Computed values

| formula | space group | theory | result | measured |
|---|---|---|---|---|
| wurtzite GaN | No. 186 | r²SCAN | polycrystalline shear modulus in the Voigt-Reuss-Hill approximation 115.6 GPa; Hill Young's modulus E_H 290.6 GPa; second-order elastic constant C11 378.9 GPa; second-order elastic constant C12 142.6 GPa; second-order elastic constant C13 92.91 GPa | shear modulus = 121 GPa (wurtzite, single crystal, indentation), Young's modulus = 308 GPa (single crystal), C11 = 390 GPa (298 K), C12 = 145 GPa (single crystal, 300 K), C13 = 110 GPa (wurtzite, 298 K) |
| tetragonal InCrCN | No. 123 | PBE | ΔH_f 0.8 eV atom⁻¹ | - |